Computed values

| Compound | Space group | System | Functional | Result | experiment |
|---|---|---|---|---|---|
| Bi2HgO4 | C2/m, No. 12 | - | r2SCAN+rVV10 | highest vibration at Γ, without the longitudinal shift 635 cm⁻¹; strongest Raman line between 120 and 400 cm⁻¹ 149 cm⁻¹; scattering efficiency of the strongest Raman line between 120 and 400 cm⁻¹ 1096.0 10⁻⁹ per cm and steradian; scattering efficiency of all the Raman lines between 120 and 400 cm⁻¹, longitudinal ones aside 2602.7 10⁻⁹ per cm and steradian; share of the strongest Raman line between 120 and 400 cm⁻¹ in the spectrum's area 28 % | - |
| LiMgAlO3 | C2/m | - | HSE06 | formation energy -2.81 eV per atom | - |
| ThTi2O6 | C2/m | - | r²SCAN | formation energy -3.62 eV per atom | formation enthalpy -3097 kJ/mol (298 K, oxide melt drop solution calorimetry) |
| GaBr3Cl6 | R-3 | - | rev-vdW-DF2 | formation energy -0.52 eV per atom | - |
| CsKNa | P4/nmm | - | r2SCAN+rVV10 | net magnetic moment 0.00 μB per atom | - |
| Na3Sc(BO3)2 | P2_1/c, No. 14 | - | G0W0@r2SCAN | least direct gap by G0W0 from r2SCAN 6.88 eV; excess of the least direct gap over the band gap by G0W0 from r2SCAN 0.00 eV | - |
| K4ZnPF3 | P63/mmc | - | r2SCAN+rVV10 | net magnetic moment 0.00 μB per atom | - |
| RbScTe4 | P4/nbm, No. 125 | - | r2SCAN+rVV10 | formation energy -0.97 eV per atom | - |
| δ′-niobium nitride | P6_3/mmc, No. 194 | - | r2SCAN, from the optical spectrum | plasma energy of the free electrons 3.10 eV | NbN (Fm-3m): plasma energy 8.89 eV (film, Drude-Lorentz fit to a published dielectric function) |
| Na2Mg2Br3Cl3 | R3 | - | r2SCAN, at 0 K, by one route | spontaneous polarisation 16.4 μC/cm² | - |
| Mg2Si (magnesium silicide) | P-62m, No. 189 | - | r²SCAN | density 2.18 g/cm³; energy above competing phases 96 meV/atom; cohesive energy 2.80 eV/atom; states at Fermi level 0.16 per eV per atom | Mg2Si (Fm-3m): density 2 g/cm³ (300 K, X-ray) |
| Mo5Re3 | P-4m2 | - | r²SCAN | net magnetic moment 0.00 μB per atom | - |
| ZnGaON | P3m1, No. 156 | - | r²SCAN | density 5.92 g/cm³; energy above competing phases 5 meV/atom; cohesive energy 4.13 eV/atom | - |
| PbEuCl4 | P4/mmm, No. 123 | - | r2SCAN+rVV10 | density 5.01 g/cm³; cohesive energy 3.92 eV/atom; states at Fermi level 0.09 per eV per atom | - |
| Nb4CuGeH2 | I422, No. 97 | - | PBEsol | volume 12.7 Å³ per atom | - |
| LaAsSe | Pnma, No. 62 | - | r2SCAN+rVV10 | states at Fermi level 0.007 per eV per atom | - |
| HoTiO3 | Pnma | element: O | r2SCAN, harmonic | root-mean-square displacement of O along one axis at 298 K by r2SCAN 0.075 Å | - |
| CuGaCl4 | P-42c, No. 112 | - | r2SCAN, of the electrons alone, at long wavelengths | birefringence 0.070; refractive index 1.818 | - |
| GeP2 (germanium diphosphide) | Pmc2_1, No. 26 | - | r²SCAN | net magnetic moment 0.00 μB per atom | - |
| TiWO2(PO4)2 | P4/n, No. 85 | - | r2SCAN+rVV10 | net magnetic moment 0.00 μB per atom | - |
| K2W4O13 (potassium tetratungstate) | P6, No. 168 | - | r²SCAN | largest longitudinal piezoelectric stress coefficient 5.34 C/m²; largest longitudinal piezoelectric strain coefficient 46.5 pC/N; largest longitudinal piezoelectric voltage coefficient 107.3 mV m/N; largest piezoelectric shear coefficient 49.1 pC/N; hydrostatic piezoelectric coefficient 10.4 pC/N; largest coupling of a longitudinal thickness vibration 50.7 % | - |
| Au2Ga2Sn | I4/mmm | - | r²SCAN | mean ε2 of the transitions between bands from 800 to 2500 nm 40.7; mean absorption of a small sphere in water from 700 to 1350 nm 2.6 μm² per μm³; mean absorption of a small sphere in water from 400 to 700 nm 9.5 μm² per μm³ | - |
| NaBi3O4Cl2 | Amm2 | - | r2SCAN+rVV10 | density 7.20 g/cm³; energy above competing phases -17 meV/atom; cohesive energy 3.86 eV/atom | - |
| MoZn9 | R3m | - | a learned potential, Reuss's bound at 300 K, on a structure that the potential relaxed and DFT didn't | Reuss bulk modulus at 300 K by a learned potential 88.5 GPa | - |